Calculations on AgAu3Zn8Zr4 (Imm2) with DFT (r2SCAN) yield a mean atomic volume of 16.9 A^3/atom. With DFT (r2SCAN), we obtain for MgGeSb2 (P3m1) a mean atomic volume of 32.0 A^3/atom. With MACE-MPA-0 (machine-learned potential), we obtain for V12Co3Pd (Fm-3) a mean atomic volume of 12.7 A^3/atom. Calculations on Li2Os2PbSnV2 (P-4m2) with PET-MAD-S 1.6+D3(BJ) (machine-learned potential) yield a mean atomic volume of 15.0 A^3/atom. Calculations on BaPdSi3 (I4mm) with DFT (r2SCAN) yield a mean atomic volume of 19.9 A^3/atom. Calculations on HfSSe3Ti (Pm) with rVV10 yield a mean atomic volume of 23.5 A^3/atom. Calculations on Cs2NaO4V (P21/m) with hybrid DFT (HSE06) yield a mean atomic volume of 19.7 A^3/atom. In experiments on it, the volume is 20.14 Å³/atom (diffraction). Calculations on Co2FePt (I-4m2) with DFT-PBEsol yield a mean atomic volume of 11.9 A^3/atom.